DFT results

crystal & space group & case & functional & remark & result & measured \\
\hline
barium lead zirconium oxide (BaPbZr2O6) & Amm2, orthorhombic & using the BaPbTi2O6 cell parameters & revTPSS & - & m_h* (harmonic average over directions) 0.642 m0 & - \\
Hg2 S5 Se2 Zn5 & R3m, rhombohedral & biaxial ε_∥ = -0.8%, (0001) plane & DFT-r2SCAN & - & m_h* (harmonic average over directions) 0.429 m0; elastic strain energy 1.165 meV per atom; half-trace of the in-plane stress tensor (compression negative) -0.986 GPa & - \\
Bi2 O2 S1 & Pnnm, orthorhombic & - & DFT-PBEsol & doubtful & m_h* (harmonic average over directions) 0.790 m0 & - \\
ScTa3O9 & Pnma & - & DFT (LDA) & - & m_h* (harmonic average over directions) 1.600 m0 & - \\
tungstenite (WS2) & P63/mmc, hexagonal & shear strain of +2.4% between the [11-20] and [1-100] directions & rev-vdW-DF2 & - & m_h* (harmonic average over directions) 0.710 m0 & WS2 (single layer, P63/mmc): hole mass 0.4 m_e (monolayer, film, 110 K, ARPES) \\
Cl1 H2 I3 Lu1 Sc1 & P3m1, trigonal & - & r2SCAN+D3(BJ) & doubtful: two programs disagree under rVV10 & m_h* (harmonic average over directions) 1.555 m0 & - \\
magnesium copper tin sulfide (MgCu2SnS4) & P-42m, tetragonal & - & rSCAN & - & m_h* (harmonic average over directions) 0.467 m0 & - \\
CaCdC2O6 & R-3 & - & DFT-r2SCAN & - & m_h* (harmonic average over directions) 2.054 m0 & - \\
Mo3S4Se2 & Cm & +3% biaxial strain in the (001) plane & OFR2 & - & m_h* (harmonic average over directions) 0.856 m0 & - \\
Al3 F4 S4 Sc1 & P3m1, trigonal & using the Al3GaS4F4 cell parameters & DFT (LDA) & doubtful & m_h* (harmonic average over directions) 2.859 m0 & - \\
cadmium zinc selenide (Cd2Zn3Se5) & I-4m2, tetragonal & biaxial ε_∥ = +2.4%, (001) plane & DFT-PBEsol & - & m_h* (harmonic average over directions) 0.200 m0; elastic strain energy 5.153 meV per atom; half-trace of the in-plane stress tensor (compression negative) 1.374 GPa & - \\
C14H4S12 & P-1, triclinic & - & DFT (LDA) & doubtful & m_h* (harmonic average over directions) 1.429 m0 & - \\
strontium zinc oxide (Sr4ZnO5) & I4, tetragonal & - & DFT-r2SCAN & doubtful & m_h* (harmonic average over directions) 1.661 m0 & - \\
N & Cmcm, orthorhombic & - & vdW-DF3-opt1 & doubtful & m_h* (harmonic average over directions) 5.675 m0 & - \\
S2 Se2 Te2 W3 & P3m1, trigonal & under 1 GPa pressure & TASK & - & m_h* (harmonic average over directions) 0.967 m0 & - \\
barium strontium calcium sulfide (BaSr2CaS4) & Cmmm, orthorhombic & biaxial ε_∥ = -1%, (001) plane & PBEsol+D3 & - & m_h* (harmonic average over directions) 0.482 m0; elastic strain energy 1.764 meV per atom; half-trace of the in-plane stress tensor (compression negative) -1.104 GPa & - \\
magnesium zirconium titanium oxide (Mg2ZrTiO6) & R3, rhombohedral & biaxial ε_∥ = -2.4%, (11-20) plane & DFT-PBEsol & doubtful & m_h* (harmonic average over directions) 2.657 m0 & - \\
H6 N4 Ni1 O4 & C2/m, monoclinic & under 6 GPa pressure & rev-vdW-DF2 & doubtful & m_h* (harmonic average over directions) 7.219 m0 & - \\
Li2AlGaSe4 & I-4 & - & DFT-PBEsol & - & m_h* (harmonic average over directions) 0.490 m0; G_H 16.89 GPa; E_Hill 44.28 GPa; C11 54.74 GPa; C12 25.78 GPa & - \\
rubidium mercury aluminum telluride (RbHg2AlTe4) & I222, orthorhombic & - & rSCAN & - & m_h* (harmonic average over directions) 0.972 m0 & - \\
cesium calcium zinc sulfide (Cs2CaZn2S4) & C2/m, monoclinic & +1% strain applied along the [010] axis & DFT-r2SCAN & doubtful & m_h* (harmonic average over directions) 0.906 m0 & - \\
Ca2 F1 O3 Sc1 & P4/nmm, tetragonal & - & DFT-r2SCAN & - & m_h* (harmonic average over directions) 1.701 m0 & - \\
potassium lanthanum tin oxide (KLaSn2O6) & P4/mmm, tetragonal & -2.4% strain applied along the [100] axis & SCAN & doubtful & m_h* (harmonic average over directions) 2.547 m0 & - \\
cadmium aluminum telluride (CdAl2Te4) & P-42m, tetragonal & - & DFT-PBEsol & - & m_h* (harmonic average over directions) 0.579 m0; G_H 16.50 GPa; E_Hill 42.49 GPa; C11 50.45 GPa; C12 34.83 GPa & - \\